Computed values

When Sc2Hf2O7 (space group C2/m) is calculated with HSE (remark: without LO-TO splitting), the highest zone-center phonon frequency is 930 cm⁻¹. When Sc3S2 (space group R-3m) is calculated with HSE (remark: without LO-TO splitting), the highest zone-center phonon frequency is 339 cm⁻¹. When SrCdAsI (space group R-3m) (biaxial ε∥ = +1%, (0001) plane) is calculated with rVV10 (remark: without LO-TO splitting), the highest zone-center phonon frequency is 166 cm⁻¹. When WMo3SSe7 (space group P3m1) is calculated with rVV10 (remark: without LO-TO splitting), the highest zone-center phonon frequency is 407 cm⁻¹. When HgWO4 (space group I41/a) is calculated with PET-OMat-S (machine-learned potential) (remark: without LO-TO splitting), the highest zone-center phonon frequency is 828 cm⁻¹. When HgWO4 (C2/c) is measured, the highest zone-centre phonon is 924 cm⁻¹ (powder, Raman scattering at ambient pressure). We ran PET-OMat-S (machine-learned potential) on half-Heusler TiRhSb (space group F-43m) (remark: without LO-TO splitting) and found that its highest zone-center phonon frequency is 220 cm⁻¹. We ran r²SCAN on InGa2SbAs4 (space group Pmm2) (at the lattice parameters of InGa2AlAs4) (remark: without LO-TO splitting) and found that its highest zone-center phonon frequency is 283 cm⁻¹. We ran r²SCAN on ZnCd2S2Se (space group P1) (remark: without LO-TO splitting) and found that its highest zone-center phonon frequency is 311 cm⁻¹. We ran GGA-PBEsol on Ti2Li (space group I4/mmm) (on the lattice of Ti2Ag) (remark: without LO-TO splitting) and found that its highest zone-center phonon frequency is 401 cm⁻¹. When Cu2SnCl6 (space group R3) (biaxial ε∥ = +1.5%, (0001) plane) is calculated with HSE06+D3(BJ) (remark: without LO-TO splitting), the highest zone-center phonon frequency is 304 cm⁻¹. When 3R-CuInO2 ([11-20], [1-100] shear strain component = +2.4%) is calculated with DFT-LDA (remark: without LO-TO splitting), the highest zone-center phonon frequency is 676 cm⁻¹. In experiments on unstrained CuInO2 (3-layer polytype, R-3m), the highest zone-centre phonon is 678 cm⁻¹ (powder, Raman). We ran AM05 on LiZrPtIn (space group F-43m) (remark: without LO-TO splitting) and found that its highest zone-center phonon frequency is 388 cm⁻¹. We ran GGA-PBEsol on Ti2MoAl (space group P4/mmm) (remark: without LO-TO splitting) and found that its highest zone-center phonon frequency is 316 cm⁻¹. When Li3Tl (space group Fm-3m) (biaxial ε∥ = +1%, (111) plane) is calculated with rev-vdW-DF2 (remark: without LO-TO splitting), the highest zone-center phonon frequency is 347 cm⁻¹. When SiAsS (space group P-1) (uniaxial [100] strain of +2.4%) is calculated with DFT-LDA (remark: doubtful: it relaxed to a cell whose proportions differ from the given one's by over 8%; without LO-TO splitting), the highest zone-center phonon frequency is 533 cm⁻¹. When Lu2InSn3O6 (space group C2/m) (ε_biax = -3% in the (010) plane, all other strains zero) is calculated with r²SCAN (remark: without LO-TO splitting), the highest zone-center phonon frequency is 618 cm⁻¹. When TaMnFeSn (space group F-43m) is calculated with GGA-PBEsol (remark: without LO-TO splitting), the highest zone-center phonon frequency is 287 cm⁻¹. When LiScAuAl (space group F-43m) is calculated with rev-vdW-DF2 (remark: without LO-TO splitting), the highest zone-center phonon frequency is 372 cm⁻¹. We ran r²SCAN on RhAs (space group P63/mmc) (at the lattice parameters of RhSb) (remark: without LO-TO splitting) and found that its highest zone-center phonon frequency is 162 cm⁻¹. We ran PBE0 on K2SnCl2I4 (space group C2/m) (remark: without LO-TO splitting) and found that its highest zone-center phonon frequency is 274 cm⁻¹. We ran r²SCAN on BeGaAlSe4 (space group I-4) (+1.6% biaxial strain in the (001) plane) (remark: without LO-TO splitting) and found that its highest zone-center phonon frequency is 478 cm⁻¹. We ran GGA-PBEsol on Al5N2P2Sb (space group R3m) (remark: without LO-TO splitting) and found that its highest zone-center phonon frequency is 696 cm⁻¹. When CrMn2Ni (space group P4/mmm) (uniaxial [100] strain of +1.5%) is calculated with MEAM (force field) (remark: without LO-TO splitting), the highest zone-center phonon frequency is 293 cm⁻¹. We ran GGA-PBEsol on rock-salt CdS (space group Fm-3m) (-1% biaxial strain in the (110) plane) (remark: without LO-TO splitting) and found that its highest zone-center phonon frequency is 165 cm⁻¹. As measured, CdS (F-43m) has a highest zone-centre phonon of 246 cm⁻¹ (film, 4.1 nm, 100 K, in situ resonant Raman). When MgZn2In2Se6 (space group P1) is calculated with r²SCAN (remark: without LO-TO splitting), the highest zone-center phonon frequency is 312 cm⁻¹. When Cr2InB2 (space group Cmmm) is calculated with GGA-PBEsol (remark: without LO-TO splitting), the highest zone-center phonon frequency is 906 cm⁻¹. When EuAgSeF (space group P4/nmm) (+3% [110] uniaxial strain, lateral dimensions fixed) is calculated with r²SCAN (remark: without LO-TO splitting), the highest zone-center phonon frequency is 274 cm⁻¹. We ran BLYP+D3 on Cd3Ga3Te2SeI3 (space group P31m) (remark: without LO-TO splitting) and found that its highest zone-center phonon frequency is 256 cm⁻¹. We ran GGA-PBEsol on HfNb4 (space group R-3m) (remark: without LO-TO splitting) and found that its highest zone-center phonon frequency is 179 cm⁻¹. We ran DFT-LDA on KAuF4 (space group I4/mcm) (remark: without LO-TO splitting) and found that its highest zone-center phonon frequency is 598 cm⁻¹. We ran r²SCAN on RbIrS2 (space group R3m) (remark: without LO-TO splitting) and found that its highest zone-center phonon frequency is 347 cm⁻¹. We ran rVV10 on PdSe2Br6 (space group P-1) (at 1 GPa) (remark: without LO-TO splitting) and found that its highest zone-center phonon frequency is 256 cm⁻¹.